Simulation summary

With r²SCAN+rVV10, we obtain for OsBaO<sub>5</sub> (space group Cm) a mean atomic volume of 16 Å³/atom. With DFT (r2SCAN), we obtain for LaIrInSnGe (space group P4/nmm) a mean atomic volume of 23 Å³/atom. With DFT (PBE), we obtain for LaPd (space group Cmcm) a mean atomic volume of 26 Å³/atom. With HSE06+D3, we obtain for CuAgI<sub>2</sub> (space group P-3m1) a mean atomic volume of 28 Å³/atom. Experimentally, ZrN (Fm-3m) has a volume of 11.99 Å³/atom (diffraction). Calculations on B1 ZrN with DFT (r2SCAN) yield a mean atomic volume of 12 Å³/atom. Calculations on Zr2CuSbP2 (space group R3m) with DFT (r2SCAN) yield a mean atomic volume of 20 Å³/atom. Calculations on CaYPt2 (space group Fm-3m) with DFT (r2SCAN) yield a mean atomic volume of 21 Å³/atom. Calculations on GaTiTaO6 (space group P42nm) with PBE+D3 yield a mean atomic volume of 11 Å³/atom. With vdW-DF3-opt2, we obtain for PbGeS2 (space group P21/m) a mean atomic volume of 24 Å³/atom. With r²SCAN+rVV10, we obtain for Sn<sub>2</sub>TeO<sub>7</sub> (space group P2<sub>1</sub>2<sub>1</sub>2) a mean atomic volume of 12 Å³/atom. With rev-vdW-DF2, we obtain for PdAu2TiO6 (space group C2/m) a mean atomic volume of 14 Å³/atom. Calculations on NpLi<sub>3</sub>O<sub>5</sub> (space group C2/m) with r²SCAN+rVV10 yield a mean atomic volume of 12 Å³/atom. Calculations on LaNa (space group P-3m1) with BEEF-vdW yield a mean atomic volume of 37 Å³/atom. In the lab, Cu2Th (P6/mmm) shows a volume of 19.29 Å³/atom (diffraction). With DFT (r2SCAN), we obtain for Cu<sub>2</sub>Th (space group P6/mmm) a mean atomic volume of 19 Å³/atom. With r²SCAN+rVV10, we obtain for PdYAs (space group P4/nmm) a mean atomic volume of 19 Å³/atom. With DFT (r2SCAN), we obtain for K2H2TeO5 (space group C2/m) a mean atomic volume of 14 Å³/atom.